Simulation summary

[mBEEF] Mo4WNb (Cmm2, orthorhombic), (1 0 0) facet, 9.5 Å thick film: density of states N(E) averaged over approximately E_F ± 0.2 eV = 0.813 states/eV per atom
[DFT (r2SCAN)] ordered Zn0.5Cd0.5InGaSe2Te2 (C2, monoclinic): electron effective mass m* = 0.17 mₑ
[hybrid DFT (HSE06)] TaZrLaN3 (P21/m, monoclinic), neutral La on the Zr site (La_{Zr}), 24-atom supercell: density of states N(E) averaged over approximately E_F ± 0.4 eV = 0.240 states/eV per atom
[DFT (r2SCAN)] Pt2MnZr (I4/mmm, tetragonal), (1 0 0) facet, 6.0 Å thick film: work function φ = 4.14 eV
[CAM-B3LYP] NiTi2O5 (Cmcm), neutral O vacancy (next to 2 Ni and 2 Ti), 48-atom cell: calculated gap between the highest occupied and lowest unoccupied levels = 3.036 eV, total magnetization of the cell = 10 Bohr magnetons, maximum spin magnetic moment on a single atom = 1.726 Bohr magnetons
[PET-OMAD-S (machine-learned potential)] InAgTe2 (I-42d, tetragonal), Lu atom occupying an In lattice site (Lu_{In}), 1 out of 8: energy of substitution = -1.13 eV
[MACE-MPA-0 (machine-learned potential)] ZnCd7S8 (Cm): energy of mixing ΔE_mix (reference states: ZnS and CdS, both in space group P63mc) = 9.292 meV/atom
[DFT (PBEsol)] alpha-B (R-3m, rhombohedral): volume per atom = 7.1 Å³ per atom; vs experimental value: volume = 7.32 Å³/atom (diffraction)
[r²SCAN+rVV10] GaRh6V (P4/mmm, tetragonal): density of states N(E) averaged over approximately E_F ± 0.4 eV = 0.817 states/eV per atom
[HISS+SOC] Pb3TeO4I2 (Amm2), (010) surface, 5.7 Å film: ionization potential = 7.21 eV
[DFT (PBEsol)] PdTl2Cl3Br (Amm2, orthorhombic), Te atom occupying a Br lattice site (Te_{Br}), 1 out of 4: total magnetization of the cell = 0.926 Bohr magnetons, maximum spin magnetic moment on a single atom = 0.264 Bohr magnetons
[DFT (r2SCAN)] Bi3CuO6 (P2/m, monoclinic), neutral Li interstitial (Li_{i}), 40-atom supercell: maximum host-atom displacement Δr_max = 0.450 Å
[DFT (r2SCAN)] ZnPtBa (P63/mmc, hexagonal), La atom occupying a Ba lattice site (La_{Ba}), 1 out of 8: lattice constant a = 4.434 Å, lattice constant c = 9.024 Å, mean dopant-site bond length (CN = 12) = 3.327 Å, change in cell volume per atom = -1.813 %
[HISS] Sc2SbSe (Pnma), (100) surface, 16.9 Å film (remark: doubtful: it includes the strain energy of another functional's geometry): γ_surf = 1.21 J/m²
[PET-OMat-S (machine-learned potential)] Pd2Y3Si3 (P21/m, monoclinic), neutral Pd-site vacancy (V_{Pd}), 32 atoms per supercell, pure elements as reference: E_form = 2.48 eV
[DFT (PBEsol)] orthorhombic AlDyO3, (0 0 1) facet, 10.3 Å thick film (remark: doubtful): average nearest-neighbour interatomic distance = 1.948 Å, height difference between the highest and lowest nuclei in the film = 9.547 Å, minimum atomic pair distance r_min = 1.826 Å
[DFT (PBEsol)] Sr2Pt2Pd2P3 (I-4m2), (100) surface, 4.2 Å film: density of states N(E) averaged over approximately E_F ± 0.2 eV = 0.582 states/eV per atom
[DFT (PBEsol)] pseudobrookite-type TiAl2O5, Se atom occupying an Al lattice site (Se_{Al}), 1 out of 12: energy of substitution = 8.56 eV
[HSEsol] AlTiN (I-4m2, tetragonal), (1 0 0) facet, 8.3 Å thick film: calculated band-gap energy = 0.00 eV
[DFT (r2SCAN)] ordered Hf0.5Zr0.5S3, atomically thin sheet: highest phonon frequency at q = 0 for the cell used in the calculation = 541.5 1/cm, mixing energy relative to isostructural ZrS3 and HfS3 sheets = 0.751 meV/atom
[DFT (r2SCAN)] BeCd3S2Te2 (R3m), neutral Cd-on-S antisite (next to 1 Be), 32-atom cell (remark: doubtful: the result may have an error that comes from the set-up or the analysis): mean outward NN displacement Δr around the defect = 0.518 Å
[r²SCAN+rVV10] Pd2Ti3 (P4/mmm, tetragonal), (1 1 0) facet, 6.0 Å thick film: net magnetization = 0.52 μB/atom
[MACE-MPA-0 (machine-learned potential)] MgRh2Si (Fm-3m): volume per atom = 13.6 Å³ per atom
[r²SCAN+rVV10] WZr2Si2 (P4/mbm, tetragonal) (remark: doubtful: it includes the strain energy of another functional's geometry): formation energy = -0.79 eV per atom